Computed values

## Ba2ThHfO6 (barium thorium hafnium oxide) (C2/m, #12)
r2SCAN results
ρ: 7.91 g/cm^3
cohesive energy of the solid: 6.96 eV atom⁻¹

## YAB (YAB) (R32, #155)
DD-r2SCANH with spin-orbit coupling results
computed band gap: 9.32 eV
measured: optical gap = 7.29 eV (vacuum-ultraviolet transmission cutoff)

## Ca2FeNbO6 (calcium iron niobium oxide) (R3, #146)
r2SCAN+U results
ρ: 4.53 g/cm^3
energy relative to competing phases: 20 meV per atom

## La2IBr2 (C2/m)
r2SCAN+rVV10 results
magnetic moment per atom: 0.00 μ_B/atom

## LuBiWO6 (lutetium bismuth tungsten oxide) (P21, #4)
HSE06 results
magnetic moment per atom: 0.00 μ_B/atom

## LiCa3RuO6 (lithium calcium ruthenium oxide) (R-3c, #167)
r2SCAN results
computed band gap: 1.55 eV

## Hf2CH (P3m1, #156)
r2SCAN results
formation enthalpy: -0.83 eV atom⁻¹

## As2 Cd1 Ge1 K1 (P-1, #2)
r2SCAN+rVV10 results
computed band gap: 1.02 eV

## FeRhSb4 (P2/m)
r2SCAN results
ρ: 8.12 g/cm^3
energy relative to competing phases: 94 meV per atom
cohesive energy of the solid: 3.58 eV atom⁻¹
D(E_F): 0.29 per eV per atom

## CaZn2Sb2 (calcium zinc antimonide) (P-3m1, #164)
HSE06 results
formation enthalpy: -0.56 eV atom⁻¹

## NaLiCoS2 (sodium lithium cobalt sulfide) (P21/c, #14)
r2SCAN results
magnetic moment per atom: 0.00 μ_B/atom

## CuPt-ordered Ga2AsP
r2SCAN results
ρ: 4.74 g/cm^3
cohesive energy of the solid: 3.46 eV atom⁻¹

## O2 S2 Sc2 Ti1 (P63/mmc, #194)
r2SCAN results
ρ: 3.94 g/cm^3
energy relative to competing phases: 31 meV per atom

## YHg2 intermetallic (I4/mmm, #139)
r2SCAN results
ρ: 11.24 g/cm^3
cohesive energy of the solid: 2.10 eV atom⁻¹
D(E_F): 0.51 per eV per atom

## I2 Lu1 O2 Y1 (R3m, #160)
HSE06 results
computed minimum direct energy gap: 3.18 eV

## KAgSe (potassium silver selenide) (P4/nmm, #129)
HSE06 results
computed band gap: 1.43 eV

## MnInBi2 intermetallic (I-42d, #122)
r2SCAN results
average volume per atom: 35.3 A^3/atom

## Sc5Rh6Si6 (scandium rhodium silicide) (Im-3m, #229)
r2SCAN results
average volume per atom: 16.2 A^3/atom

## RbVO3 (Pbcm)
HSE06 results
computed minimum direct energy gap: 4.73 eV
measured: band gap = 3.1 eV (powder, 295 K, diffuse reflectance)

## KCeZn4Ge4 (Cmmm)
PBE results
formation enthalpy: -0.23 eV atom⁻¹

## Cs4Sn3Br12 (P4/m)
r2SCAN+rVV10 results
formation enthalpy: -1.37 eV atom⁻¹

## NaInV2Cl6 (sodium indium vanadium chloride) (P312, #149)
r2SCAN results
average volume per atom: 24.8 A^3/atom

## CeFe2B6 (cerium iron boride) (Immm, #71)
r2SCAN results
bulk modulus B: 222 GPa

## Co1 H2 Mn1 O4 (Fdd2, #43)
r2SCAN+U results
maximum local magnetic moment: 2.65 μ_B
volume magnetization μ_0M: 0.00 T
energetic preference for ferromagnetism over the lowest-lying alternative ordering: -2 meV per magnetic atom